First-principles data

## Ta₃Te₂Se₄ in P3m1
r²SCAN+rVV10 results
maximum spin moment within an atomic sphere: 0.43 μ_B

## Fe₄Al₃Si in P4/mmm
r²SCAN results
maximum spin moment within an atomic sphere: 2.56 μ_B

## SrLaMnWO₆ in I4̄
r²SCAN+U results
maximum spin moment within an atomic sphere: 4.14 μ_B

## Sc₃MnIn₃Ge₂ in P6̄2m
r²SCAN results
maximum spin moment within an atomic sphere: 3.35 μ_B

## Ba3LaRu2O9 in P63/mmc
r²SCAN results
maximum spin moment within an atomic sphere: 1.35 μ_B
energy difference E_non-AM − EAM between the most stable non-altermagnetic and altermagnetic orders: -109 meV per magnetic atom
experimental value: ordered moment = 1.4 μB (6-layer polytype, for Ru, 1.6 K, neutron powder diffraction)

## Ca₂MnRh₂ in C2/c
r²SCAN results
maximum spin moment within an atomic sphere: 3.80 μ_B

## LiLa2NpS6 in P21/c
r²SCAN results
maximum spin moment within an atomic sphere: 2.31 μ_B
energy difference E_non-AM − EAM between the most stable non-altermagnetic and altermagnetic orders: -0.9 meV per magnetic atom

## CaCo₄In₆ in I4̄2m
r²SCAN results
maximum spin moment within an atomic sphere: 1.63 μ_B
energy difference E_non-AM − EAM between the most stable non-altermagnetic and altermagnetic orders: -114 meV per magnetic atom

## VPd₉Sn₂ in P4/mmm
r²SCAN results
maximum spin moment within an atomic sphere: 1.70 μ_B

## Sc₄FeCu₃ in P4/mmm
r²SCAN results
maximum spin moment within an atomic sphere: 2.34 μ_B

## CsFeUN3 in P21/m
r²SCAN results
maximum spin moment within an atomic sphere: 2.80 μ_B

## Mn2P3 in C2/m
r²SCAN results
maximum spin moment within an atomic sphere: 2.33 μ_B

## Rb2CaEuSb2 in P-4m2
r²SCAN+rVV10 results
maximum spin moment within an atomic sphere: 6.92 μ_B

## FeHfSbO₆ in P4₂nm
r²SCAN+U results
maximum spin moment within an atomic sphere: 4.06 μ_B
energy difference E_non-AM − EAM between the most stable non-altermagnetic and altermagnetic orders: -6.4 meV per magnetic atom

## RbCrSnO₄ in Pm
r²SCAN+U results
maximum spin moment within an atomic sphere: 2.49 μ_B

## Ni₂Pd₃O₈ in C2/m
r²SCAN+U results
maximum spin moment within an atomic sphere: 1.64 μ_B

## CuMgP₂O₇ in P2₁/c
r²SCAN+U results
maximum spin moment within an atomic sphere: 0.76 μ_B
energy difference E_non-AM − EAM between the most stable non-altermagnetic and altermagnetic orders: -0.2 meV per magnetic atom

## Rb₂PaPuO₆ in P4/mmm
r²SCAN+U results
maximum spin moment within an atomic sphere: 2.81 μ_B

## Sc₅Al₃ in I4/mmm
r²SCAN results
maximum spin moment within an atomic sphere: 0.70 μ_B

## MnC₁₂N₄H₈Se₂Cl₂ in P1̄
r²SCAN+rVV10 results
maximum spin moment within an atomic sphere: 4.28 μ_B

## Ti₁₁Ni₄ in P4₂/mnm
r²SCAN results
maximum spin moment within an atomic sphere: 0.33 μ_B
average spin splitting in the highest 1 eV of occupied states: 0.017 eV
mean spin-splitting energy over the first 1 eV of the unoccupied bands: 0.020 eV
max. current spin polarization P_max: 23 %
energy difference E_non-AM − EAM between the most stable non-altermagnetic and altermagnetic orders: 0.7 meV per magnetic atom

## ScFeRhSi₂ in I4̄m2
r²SCAN results
maximum spin moment within an atomic sphere: 1.42 μ_B

## V₃GaAl in C2/m
r²SCAN results
maximum spin moment within an atomic sphere: 1.54 μ_B

## CaGd₂O₄ in Cmcm
r²SCAN results
maximum spin moment within an atomic sphere: 6.83 μ_B
energy difference E_non-AM − EAM between the most stable non-altermagnetic and altermagnetic orders: -2.9 meV per magnetic atom

## Li₂NpO₃ in Cmmm
r²SCAN+U results
maximum spin moment within an atomic sphere: 2.60 μ_B

## Sc6Co2Al in Immm
r²SCAN results
maximum spin moment within an atomic sphere: 0.33 μ_B

## Y₂FeNi₃P₄ in P4̄m2
r²SCAN results
maximum spin moment within an atomic sphere: 2.12 μ_B

## LiLa₂MnSe₅ in Cmc2₁
r²SCAN results
maximum spin moment within an atomic sphere: 3.72 μ_B
energy difference E_non-AM − EAM between the most stable non-altermagnetic and altermagnetic orders: -33 meV per magnetic atom

## tetragonal uranium disilicide
r²SCAN results
maximum spin moment within an atomic sphere: 2.15 μ_B

## LuCoC in P4₂/mmc
r²SCAN results
maximum spin moment within an atomic sphere: 1.31 μ_B
energy difference E_non-AM − EAM between the most stable non-altermagnetic and altermagnetic orders: -136 meV per magnetic atom

## Sc₄SiTe in C2/c
r²SCAN results
maximum spin moment within an atomic sphere: 0.34 μ_B

## gadolinium orthoaluminate in Imma
r²SCAN results
maximum spin moment within an atomic sphere: 6.86 μ_B
experimental value: GdAlO3 (Pnma): ordered moment = 6.1 μB (for Gd, below 0.83 of the Néel temperature, neutron diffraction)